Calculated properties

PET-OMat-S (machine-learned potential) gives VRu5Co4 in P4/mmm (remark: without LO-TO splitting) a highest optical phonon frequency at Γ of 218 cm-1.
SevenNet-l3i5 (machine-learned potential) gives NbW in Pm-3m (remark: without LO-TO splitting) a highest optical phonon frequency at Γ of 151 cm-1.
PET-OMAD-S (machine-learned potential) predicts that Sn3SeTe2 in P-3m1 (+2.4% biaxial strain parallel to (0001), zero out-of-plane strain) (remark: without LO-TO splitting) has a highest optical phonon frequency at Γ of 126 cm-1.
PET-OMat-S (machine-learned potential) gives ordered Ga0.5Al0.5Sb0.25As0.75 in Cm (remark: without LO-TO splitting) a highest optical phonon frequency at Γ of 335 cm-1.
GGA-PBEsol gives TiSiC2 in R3m ([0001] axis strained uniaxially by +0.8%) (remark: without LO-TO splitting) a highest optical phonon frequency at Γ of 744 cm-1.
SevenNet-l3i5 (machine-learned potential) predicts that zinc-blende TaN (remark: without LO-TO splitting) has a highest optical phonon frequency at Γ of 217 cm-1.
MACE-MPA-0+D3(BJ) (machine-learned potential) gives La2GeCl2 in R-3m (remark: without LO-TO splitting) a highest optical phonon frequency at Γ of 214 cm-1.
Experiment gives unstrained AgCl (Fm-3m) a highest zone-centre phonon of 119 cm⁻¹ (25 K, far-infrared reflection). GGA-PBEsol predicts that rock-salt AgCl (+1.5% strain along the [110] axis, no transverse cell relaxation) (remark: without LO-TO splitting) has a highest optical phonon frequency at Γ of 117 cm-1.
PET-OMat-S (machine-learned potential) predicts that Cd2SSe in P-4m2 (remark: without LO-TO splitting) has a highest optical phonon frequency at Γ of 235 cm-1.
PET-OMAD-S (machine-learned potential) gives B2 ZrRu in Pm-3m (under biaxial strain of +1.2% in the (001) plane) (remark: without LO-TO splitting) a highest optical phonon frequency at Γ of 173 cm-1.
WC gives ordered Cd0.5Hg0.5Se in P-4m2 (under biaxial strain of -1% in the (001) plane) (remark: without LO-TO splitting) a highest optical phonon frequency at Γ of 188 cm-1.
In experiments on unstrained TiO2 (rutile, P42/mnm), the highest zone-centre phonon is 826 cm⁻¹ (Raman-active B2g mode). GFN1-xTB (tight binding) predicts that rutile TiO2 (+1% biaxial strain parallel to (001), zero out-of-plane strain) (remark: without LO-TO splitting) has a highest optical phonon frequency at Γ of 645 cm-1.
MEAM (force field) gives hcp Fe (remark: without LO-TO splitting) a highest optical phonon frequency at Γ of 257 cm-1.
GGA-PBE predicts that ScAl3O6 in R3 (remark: without LO-TO splitting) has a highest optical phonon frequency at Γ of 693 cm-1.
DFT-LDA predicts that ordered InSe0.5S0.5 in P-6m2 (remark: without LO-TO splitting) has a highest optical phonon frequency at Γ of 282 cm-1.
SevenNet-0 (machine-learned potential) predicts that a freestanding sheet of GeO (remark: without LO-TO splitting) has a highest optical phonon frequency at Γ of 441 cm-1.
SevenNet-l3i5 (machine-learned potential) predicts that ordered AlSb0.25As0.75 in Amm2 (remark: without LO-TO splitting) has a highest optical phonon frequency at Γ of 346 cm-1.
GGA-PBEsol predicts that ordered LiIn0.5Al0.5 in Fm-3m (remark: without LO-TO splitting) has a highest optical phonon frequency at Γ of 352 cm-1.
PET-OMAD-S (machine-learned potential) predicts that Mg3Cu3P4 in P-43m (remark: without LO-TO splitting) has a highest optical phonon frequency at Γ of 358 cm-1.
r²SCAN gives BaCdBiF in P4/nmm (remark: without LO-TO splitting) a highest optical phonon frequency at Γ of 214 cm-1.
GGA-PBE gives TiGe in P6_3/mmc (remark: without LO-TO splitting) a highest optical phonon frequency at Γ of 316 cm-1.
rev-vdW-DF2 predicts that Hg2SSe in Amm2 (remark: without LO-TO splitting) has a highest optical phonon frequency at Γ of 197 cm-1.
GGA-PBE predicts that Si2N2O in Cmc21 (-1% uniaxial strain along [100]) (remark: without LO-TO splitting) has a highest optical phonon frequency at Γ of 1056 cm-1.
As measured, MgTiO3 (R-3) has a highest zone-centre phonon of 714 cm⁻¹ (powder, 293 K, Raman spectroscopy). PET-OMat-S (machine-learned potential) gives MgTiO3 in R3m (remark: without LO-TO splitting) a highest optical phonon frequency at Γ of 705 cm-1.
SevenNet-0 (machine-learned potential) gives SrCa6Si in P4/mmm (remark: without LO-TO splitting) a highest optical phonon frequency at Γ of 174 cm-1.
GGA-PBE predicts that ordered InGa0.5Al0.5O3 in P-6m2 (under biaxial strain of -1% in the (0001) plane) (remark: without LO-TO splitting) has a highest optical phonon frequency at Γ of 687 cm-1.
GGA-PBE gives Ag6ZnSi in Pmm2 (remark: without LO-TO splitting) a highest optical phonon frequency at Γ of 233 cm-1.
SevenNet-0 (machine-learned potential) gives Ba6ZrSnO2 in P4/mmm (remark: without LO-TO splitting) a highest optical phonon frequency at Γ of 234 cm-1.
GGA-PBEsol predicts that Cs2YAsSe in P-6m2 (+0.8% uniaxial strain along [11-20]) (remark: without LO-TO splitting) has a highest optical phonon frequency at Γ of 224 cm-1.
SevenNet-0 (machine-learned potential) predicts that alpha-LiAlO2 (under biaxial strain of -1% in the (0001) plane) (remark: without LO-TO splitting) has a highest optical phonon frequency at Γ of 680 cm-1.
GGA-PBEsol predicts that L12 AuCu3 (+3% strain along the [001] axis, no transverse cell relaxation) (remark: without LO-TO splitting) has a highest optical phonon frequency at Γ of 211 cm-1.
MACE-MPA-0 (machine-learned potential) predicts that RbMgScN2 in P-4m2 (remark: without LO-TO splitting) has a highest optical phonon frequency at Γ of 480 cm-1.